Simulation summary

- wurtzite cuprous iodide, ε_[0001] = +1%, uniaxial: GFN1-xTB (tight binding) calculated smallest valence-to-conduction band gap at the same k-point 2.674 eV [observed: unstrained CuI (F-43m): band gap = 3.0 eV (approximate)]
- Al4CdO7 (space group C2/c), ε_[100] = +2.4%, uniaxial: PBE0@PBE calculated smallest valence-to-conduction band gap at the same k-point 5.606 eV
- Hf3S5Se, sheet: HSE06@PBE calculated smallest valence-to-conduction band gap at the same k-point 1.971 eV
- CuRb2SbCl6 (space group P-3m1), under 6 GPa: HSE06+D3(BJ) calculated smallest valence-to-conduction band gap at the same k-point 3.230 eV
- ordered In0.25Ga0.75Se (space group P3m1): GW (G0W0@PBE) calculated smallest valence-to-conduction band gap at the same k-point 1.472 eV
- zinc metasilicate (ZnSiO3) (space group C2/m): HSE06@PBE calculated smallest valence-to-conduction band gap at the same k-point 4.841 eV
- stishovite (SiO2) (space group P42/mnm), +2.4% shear strain between [100] and [001]: GGA-PBEsol calculated smallest valence-to-conduction band gap at the same k-point 5.141 eV [observed: unstrained SiO2 (P42/mnm): optical gap = 8.75 eV (single crystal, 290 K, optical absorption threshold)]
- ordered GaP0.4As0.4Sb0.2 (space group Cm), -4.5% isotropic strain within the (001) plane: HSE06@PBE calculated smallest valence-to-conduction band gap at the same k-point 1.157 eV
- LuYAl2O6 (space group P4/mmm): GGA-PBE calculated smallest valence-to-conduction band gap at the same k-point 3.659 eV
- InGa2Al3N6 (space group P3m1), +2.25% shear strain between [1-100] and [0001]: GGA-PBEsol calculated smallest valence-to-conduction band gap at the same k-point 0.997 eV
- 2H-WSSe: HSE06@PBE calculated smallest valence-to-conduction band gap at the same k-point 2.235 eV [observed: WSSe (alloy, P63/mmc): optical gap = 1.77 eV (1 layer, micro-photoluminescence peak)]
- tetragonal strontium hafnium oxide: vdW-DF calculated smallest valence-to-conduction band gap at the same k-point 4.093 eV [observed: SrHfO3 (Pnma): band gap = 6.1 eV (film, spectroscopic ellipsometry)]
- 4H-carborundum, under 4 GPa: GGA-PBEsol calculated smallest valence-to-conduction band gap at the same k-point 3.242 eV [observed: SiC (3C, F-43m) at ambient pressure: smallest direct gap = 5.8 eV (X5v-X1c critical point transition, assigned with band calculation, reflectivity)]
- indium(III) phosphide (InP): GW (G0W0@PBE) calculated smallest valence-to-conduction band gap at the same k-point 1.209 eV [observed: band gap = 1.3 eV (p-type)]
- Al2TlP3 (space group I-4m2): HSE03 calculated smallest valence-to-conduction band gap at the same k-point 1.588 eV
- ordered In0.5Al0.5P0.5As0.5 (space group P3m1), under biaxial strain of +1% in the (0001) plane, other dimensions fixed: r²SCAN calculated smallest valence-to-conduction band gap at the same k-point 1.637 eV
- SnZrS4, nanosheet: GGA-PBEsol calculated smallest valence-to-conduction band gap at the same k-point 0.775 eV
- tetragonal lanthanum oxide fluoride: PBE+D3+SOC calculated smallest valence-to-conduction band gap at the same k-point 4.774 eV
- GeSiO4 (space group Pmn21), +3% shear strain between [001] and [100]: HSE06@PBE calculated smallest valence-to-conduction band gap at the same k-point 4.865 eV
- wurtzite MgSe (space group P63mc), +5.4% shear strain between [0001] and [11-20]: PBEsol+D3 calculated smallest valence-to-conduction band gap at the same k-point 2.538 eV [observed: unstrained MgSe (zinc blende, F-43m): band gap = 4.05 eV (300 K)]
- ilmenite-type MnSnO3: PBEsol+U calculated smallest valence-to-conduction band gap at the same k-point 0.866 eV
- molybdenum(IV) telluride (MoTe2), nanosheet, strained -1% along both in-plane axes: GGA-PBEsol calculated smallest valence-to-conduction band gap at the same k-point 1.297 eV
- cubic trilithium bismuthide, -2.25% strain along the [111] axis, no transverse cell relaxation: PBEsol0 calculated smallest valence-to-conduction band gap at the same k-point 2.281 eV
- ZnNaP (space group P4/nmm), +3% strain along the [001] axis, no transverse cell relaxation: r²SCAN calculated smallest valence-to-conduction band gap at the same k-point 1.375 eV
- ordered MgGe0.5Si0.5O3 (space group R3), +2% isotropic strain within the (0001) plane: HSE06@PBE calculated smallest valence-to-conduction band gap at the same k-point 6.003 eV
- PbSiN2 (space group P3m1), under biaxial strain of +1% in the (0001) plane, other dimensions fixed: HSE06@PBE calculated smallest valence-to-conduction band gap at the same k-point 1.981 eV
- wurtzite indium(III) arsenide (space group P6_3mc): HSEsol calculated smallest valence-to-conduction band gap at the same k-point 0.398 eV [observed: InAs (wurtzite, P63mc): band gap = 0.48 eV (nanostructure, 10 K, polarized photocurrent spectroscopy)]
- In2GaAl2P5 (space group Cm), +0.75% biaxial strain in the (100) plane: GGA-PBEsol calculated smallest valence-to-conduction band gap at the same k-point 1.565 eV
- Ca2ZnMoO6 (space group I4/m), on the lattice of Sr2ZnMoO6: LDA calculated smallest valence-to-conduction band gap at the same k-point 2.123 eV
- ordered HgBr0.5I0.5 (space group I4mm), +2% isotropic strain within the (110) plane: PBE0@PBE (remark: doubtful: the k-points may have missed a band edge, or a crossing of bands) calculated smallest valence-to-conduction band gap at the same k-point 3.724 eV
- VTaO5 (space group P2_1/m), under 10 GPa: r²SCAN calculated smallest valence-to-conduction band gap at the same k-point 2.116 eV
- Pb3S2Se (space group C2/m), +4.5% shear, axes [001] and [010]: HSE03 calculated smallest valence-to-conduction band gap at the same k-point 0.766 eV